DFT results

Within HSE06, monoclinic ordered In0.5Ga0.5Bi (No. 12) (+2.4% biaxial strain in the (001) plane) is found to have a DOS near EF (about ±0.2 eV) of 0.315 states/eV per atom.
monoclinic Al2Co3Ni (No. 8) (+1.6% biaxial strain in the (100) plane) was studied in OFR2, where its DOS near EF (about ±0.2 eV) equals 0.948 states/eV per atom, its near-EF spin polarization equals -45.58 % and its largest single-site spin moment (m_max) equals 1.409 Bohr magnetons.
Within mTASK, trigonal NTi6Y2 (No. 164) (at 4.5 GPa) is found to have a DOS near EF (about ±0.2 eV) of 0.775 states/eV per atom.
Within HSE12s, orthorhombic La4PTe3 (No. 65) is found to have a DOS near EF (about ±0.2 eV) of 0.435 states/eV per atom.
Within LAK, Rb2AgF5 (P4/mmm) is found to have a DOS near EF (about ±0.2 eV) of 0.633 states/eV per atom.
monoclinic Ga4InN2P2Sb (No. 8) was studied in PBEsol, where its DOS near EF (about ±0.2 eV) equals 0.082 states/eV per atom.
orthorhombic Cd3MgS3Se (No. 47) (+0.75% biaxial strain in the (100) plane) was studied in optB88-vdW, where its DOS near EF (about ±0.2 eV) equals 0.093 states/eV per atom, its energy relative to the unstrained structure equals 0.947 meV/atom and its average in-plane stress (σxx + σyy)/2 (tensile > 0) equals 0.917 GPa.
Within vdW-DF, orthorhombic CoPd (No. 51) is found to have a DOS near EF (about ±0.2 eV) of 1.101 states/eV per atom, an average band velocity magnitude at EF of 2.678 10⁵ m/s, a near-EF spin polarization of -77.97 % and a largest single-site spin moment (m_max) of 1.858 Bohr magnetons. In the lab, CoPd (alloy, Fm-3m) shows an ordered moment of 2 μB (for Co, neutron diffuse scattering).
hexagonal CoGe (No. 194) (started as wurtzite) was studied in r2SCAN+rVV10, where its DOS near EF (about ±0.2 eV) equals 0.903 states/eV per atom, its average band velocity magnitude at EF equals 3.367 10⁵ m/s and its structural energy difference relative to the C2/m form equals 515.4 meV/atom.
Within HSE06, tetragonal Ag2Pd5Te (No. 107) (+2.4% uniaxial strain along [001], other dimensions held) is found to have a DOS near EF (about ±0.2 eV) of 0.269 states/eV per atom, an energy relative to the unstrained structure of 5.118 meV/atom and a tension-positive uniaxial stress of 3.812 GPa.
Within PBEsol, rhombohedral Pt3Zn2 (No. 166) is found to have a DOS near EF (about ±0.2 eV) of 0.753 states/eV per atom.
cubic BaNbS3 (No. 221) (+1.5% biaxial strain in the (001) plane, other dimensions held) was studied in HSE12s, where its DOS near EF (about ±0.2 eV) equals 0.241 states/eV per atom, its energy relative to the unstrained structure equals 7.132 meV/atom and its average in-plane stress (σxx + σyy)/2 (tensile > 0) equals 3.206 GPa.
Within HSE06, rhombohedral Pt3W (No. 166) is found to have a DOS near EF (about ±0.2 eV) of 0.554 states/eV per atom, a GH of 55.01 GPa, a Young's modulus E in the Hill approximation of 155.1 GPa, an elastic stiffness c11 of 386.7 GPa, an elastic stiffness c12 of 323.3 GPa and an elastic stiffness c13 of 172.3 GPa.
Within PBEsol, Nb5Se3S (Cm) is found to have a DOS near EF (about ±0.2 eV) of 0.534 states/eV per atom.
Within HSE06, rhombohedral C2Si2Sn (No. 160) is found to have a DOS near EF (about ±0.2 eV) of 0.092 states/eV per atom.
Within HSE06, CoPt5Zn4 (P4/mmm) (+0.5% biaxial strain in the (001) plane) is found to have a DOS near EF (about ±0.2 eV) of 0.206 states/eV per atom, a near-EF spin polarization of -5.10 % and a largest single-site spin moment (m_max) of 2.461 Bohr magnetons.